Crystal; Space group; lab value; Theory; Average volume per atom [Å3/atom]
rhombohedral Ni2PtAg3Bi6; R-3; -; HSEsol; 22.3
trigonal Hf2WSe2Te4; P3m1; -; rVV10; 27.6
rhombohedral Ti2CS; R3m; Ti2CS (P63/mmc): volume 12.49 Å³/atom (diffraction); r²SCAN; 12.5
tetragonal BePbZnCdS4; I-4; -; vdW-DF3-opt1; 21.5